crystal, symmetry, case, lab value, functional, remark, result
epsilon-indium monoselenide, P-6m2, +1.12% shear strain between [1-100] and [0001], "unstrained InSe (P-6m2): band gap = 1.31 eV (4 K, near-band-edge photoluminescence peak)", DD-RSH-CAM, -, calculated bandgap 1.50 eV
ordered TcAs1.5P2.5, P1, -, -, HSE06, -, CBM effective mass 0.52 m0
Ti2MoAlN2, Imm2, at 16 GPa, -, r2SCAN+SOC, -, V/N 11.2 Å³/atom
SrTiF5, C2/c, -, -, r2SCANh, -, net magnetic moment μ 0.14 μB/atom
Ca2MgGa3, R-3m, on the lattice of Ca2MgAl3, -, BLYP, -, calculated bandgap 0.00 eV
Sr2Bi2O2Te3, C2/m, -, -, HSE06, -, Debye characteristic temperature from elastic data 154.9 K
SrScGa, P4/nmm, -, -, optPBE-vdW, -, DOS near EF (about ±0.4 eV) 0.680 states/eV per atom
KNa2P, Pmmn, +1.5% biaxial strain in the (001) plane, -, r2SCAN, without LO-TO splitting, top zone-centre optical mode 232 1/cm
Ca3CdO4, Cmmm, -, -, PBEsol, -, formation energy per atom -2.57 eV atom⁻¹
Sc2GeSe, R-3m, -, -, HSE12, -, calculated bandgap 0.00 eV
Ti2N (dititanium nitride), P-3m1, -, Ti2N (I41/amd): volume = 12.58 Å³/atom (diffraction), LDA, -, V/N 11.8 Å³/atom
LaAuSn, F-43m, -, -, HSE06, -, calculated bandgap 0.35 eV
YSn3Sb4, Pm-3m, -, -, AM05, -, DOS near EF (about ±0.4 eV) 0.553 states/eV per atom
Cs4Zn2SnSi, Amm2, -, -, PBEsol, -, V/N 38.8 Å³/atom
Mn2Ge, P6_3/mmc, +1% biaxial strain in the (0001) plane, -, PBEsol+DMFT, -, maximum long-time d-shell magnetic moment in the paramagnetic phase 3.308 μ_B; maximum instantaneous local moment of a d shell 3.515 μ_B
ordered VSeBr0.5Cl0.5, Pm, -, -, HSE06+D3(BJ), -, maximum spin magnetic moment on a single atom 2.030 μ_B
ZrNi4Sn, F-43m, -, -, HSE06, -, V/N 13.4 Å³/atom
Nb3C2, R-3c, on the lattice of Zr3C2, -, r2SCAN+SOC, -, DOS near EF (about ±0.2 eV) 0.622 states/eV per atom
In3P2Sb, Cm, -, -, r2SCAN, -, formation energy per atom -0.28 eV atom⁻¹
RbNiSbF6, P3, -, -, r2SCAN, -, net magnetic moment μ 0.22 μB/atom
ordered Na1.5Li0.5SrSe2, Cm, -, -, PBEsol, -, "orientationally averaged electronic relative permittivity εr,∞ 4.598; long-wavelength refractive index n∞ averaged over polarisation directions 2.144"
PtAg5, P4/mmm, -, -, PBEsol, -, room-temperature resistivity 2.8 uOhm cm
ZnPbF6, R-3, -, -, MACE-MPA-0 (machine-learned potential), -, V/N 12.5 Å³/atom
PdCd3, Fmmm, -, -, TM, -, DOS near EF (about ±0.4 eV) 0.298 states/eV per atom